Simulation summary

Measurements on CoFe (Pm-3m) find a saturation moment per atom of 2.4 μB (nearly complete atomic order). According to TPSS, B2 CoFe (space group Pm-3m) has a magnetic moment of 2.27 μB per atom.
At the PET-OMat-S (machine-learned potential) level, YNiSb (space group F-43m) shows a formation energy of -0.90 eV per atom.
According to GFN1-xTB (tight binding), MoSi$_4$C$_5$ (space group P3m1) has a volume of 11.9 Å³ per atom.
At the PBE level, MgNi$_4$S$_8$ (space group R-3m) shows a formation energy of -0.39 eV per atom.
According to PBE+U, SmLaRh$_2$Ni$_2$ (space group Imm2) has a computed band gap of 0.00 eV.
At the PET-OMat-S (machine-learned potential) level, Pb$_3$Ge$_{13}$ (space group P3m1) shows a volume of 27.4 Å³ per atom.
At the r2SCAN level, Cr$_2$Te$_3$ (space group R-3) (remark: doubtful: it includes the strain energy of another functional's geometry) shows a formation energy of -0.38 eV per atom.
At the PBE level, PbTiO$_2$S (space group P4mm) (P = 10 GPa) (remark: doubtful) shows an electron effective mass of 0.76 electron masses.
At the PBE level, AgCu$_7$O$_4$ (space group R-3m) shows an electron effective mass of 1.00 electron masses.
As measured, AlPO4 (P3221) has a formation enthalpy of -1734 kJ/mol (298.15 K, HF solution calorimetry of Juza et al.). At the PBE+D3(BJ) level, berlinite (AlPO$_4$) shows a formation energy of -2.59 eV per atom.
According to PBEsol, ZrTa$_3$Si$_4$ (space group Pm) has a density of states within about 0.2 eV of the Fermi level of 0.491 states/eV per atom.
According to MACE-MPA-0+D3(BJ) (machine-learned potential), Al$_4$PAsSb$_2$ (space group Cm) (under biaxial strain of +2% in the (100) plane) has a volume of 25.3 Å³ per atom.
At the r2SCAN level, SnGeSi2O8 (space group Cmm2) (-2% biaxial strain in the (001) plane) shows a hole mass (harmonic mean over directions) of 1.343 m_e, an energy relative to the unstrained cell of 11.61 meV/atom and a mean in-plane stress, positive in tension of -9.955 GPa.
At the r2SCAN level, InNO$_4$ (space group P3$_1$21) shows a volume of 9.9 Å³ per atom.
According to PBEsol, HfMoO$_4$ (space group Cmmm) has a magnetic moment of 0.33 μB per atom.
At the LDA level, CsCl-type IrAl (P = 2 GPa) (remark: doubtful) shows a density of states within about 0.2 eV of the Fermi level of 0.255 states/eV per atom.